Computed values

Within hybrid DFT (HSE06), ordered Cd0.25Mg0.75S0.5Te0.5 (#6) ((001) in-plane biaxial strain of +1.5%) is found to have a calculated Eg of 1.91 eV.
ordered CdSe0.2Te0.8 (#44) was studied in hybrid DFT (HSE06), where its calculated Eg equals 1.39 eV. Experiment gives CdSe0.2Te0.8 (alloy, F-43m) a band gap of 1.43 eV (photoluminescence).